Computed values

| compound | space group | system | functional | remark | valence band maximum below the vacuum level [eV] | experiment |
|---|---|---|---|---|---|---|
| B1 lithium fluoride (110) surface | - | film thickness 21.3 Å | GGA-PBEsol | - | 7.19 | LiF (Fm-3m): ionisation energy 12 eV (approximate value, top of F 2p valence band) |
| GeO4Sn | - | slab cut parallel to the (100) plane, ~10 Å thick ({110} of the parent tetragonal lattice) | DFT-LDA | - | 8.06 | - |
| Ga2AlN3 | Imm2 | (010) surface, 18.9 Å film | HSE06@PBE | - | 6.80 | - |
| high-temperature clinoenstatite (magnesium metasilicate) | - | (001) facet, film thickness 7.4 Å | GGA-PBE | - | 5.85 | - |
| In3P2Sb (010) surface | Imm2, No. 44 | film thickness 13.1 Å | PBE+D4 | - | 4.58 | - |
| Bi2SeTe2 | R-3m, No. 166 | freestanding sheet, 1L | rev-vdW-DF2 | - | 5.53 | - |
| GeN2OSi (100) surface | P21, No. 4 | film thickness 4.8 Å | HSE06@PBE | - | 7.82 | - |
| Mo2S4Te2W | - | freestanding sheet | rSCAN | - | 5.41 | - |
| Al3As2Ga3PSb3 (10-10) surface | P31m, No. 157 | film thickness 6.3 Å | HSE06@PBE | - | 5.36 | - |
| rock-salt ScN | Fm-3m | (001) surface, 8.9 Å film | GGA-PBE | - | 3.53 | - |
| AlInSb2 (11-20) surface | R3m, No. 160 | film thickness 4.5 Å | PBE+D3 | - | 4.96 | - |
| trigonal lithium niobate (11-20) surface | - | film thickness 5.2 Å | HSE06@PBE | - | 7.51 | - |
| LiP5 (100) surface | Pna21, No. 33 | film thickness 15.7 Å | DFT-LDA | - | 4.73 | - |
| chalcopyrite zinc tin phosphide (110) surface | I-42d, No. 122 | film thickness 6.0 Å | PBEsol+D3 | - | 5.20 | ZnSnP2 (I-42d): ionisation energy 5.2 eV |
| Al2SeTe | - | freestanding sheet | GGA-PBE | doubtful | 5.20 | - |
| CrGeTe3 | - | Al incorporated on the Cr sublattice (Al(Cr)) in a sheet, 25% Al doping | PBE+U | - | 4.96 | - |
| layered lithium niobite (11-20) surface | - | film thickness 4.3 Å | r²SCAN | - | 2.97 | - |
| As2Ga3Sb (100) surface | I-4m2, No. 119 | film thickness 6.2 Å | HSE | - | 4.97 | - |
| MgZnO2 | Pmc21 | (010) surface, 11.2 Å film | DFT-LDA | - | 5.38 | - |
| 9R-zinc sulfide (11-20) surface | R3m, No. 160 | film thickness 3.7 Å | HSE | - | 6.87 | ZnS (phase not stated): ionisation energy 7.5 eV (photothreshold) |
| AsCd2MgP (11-20) surface | P3m1, No. 156 | film thickness 6.3 Å | HSE06@PBE | - | 5.28 | - |
| cadmium hafnate (001) surface | C2/m, No. 12 | film thickness 21.2 Å | r²SCAN | - | 6.40 | - |
| BaBrCuO2Sr (11-20) surface | R3m, No. 160 | film thickness 6.1 Å | HSE | - | 4.04 | - |
| SeTeW | R3m, No. 160 | freestanding sheet, 1L | PBE+D3(BJ) | doubtful | 4.55 | - |
| AlCl3 | C2/m | sheet, 3 layers | r2SCAN+rVV10 | - | 8.15 | - |
| Pb3SeTe2 (10-10) surface | P-3m1, No. 164 | film thickness 11.6 Å | DFT-LDA | - | 4.74 | - |
| lithium indium telluride (11-20) surface | P3m1, No. 156 | film thickness 6.8 Å | GGA-PBEsol | - | 5.44 | - |
| germanium dioxide (110) surface | C2221, No. 20 | film thickness 4.4 Å | PBE+D3(BJ) | - | 8.25 | - |
| cadmium chloride | R-3m, No. 166 | freestanding sheet, 1L | PBE+D3(BJ) | - | 7.96 | - |
| MoS6Se2W3 | Cm, No. 8 | freestanding sheet, 2 ML | HSE03 | doubtful | 5.81 | - |
| 4H-tin disulfide | - | freestanding sheet, 3 ML | HSE06@PBE | - | 7.21 | SnS2 (P-3m1): ionisation energy 6.44 eV (single crystal, 300 K, slight surface contamination, possible band bending, XPS) |
| lutetium oxide (0001) surface | P-3m1, No. 164 | film thickness 16.9 Å | HSE06@PBE | - | 7.93 | - |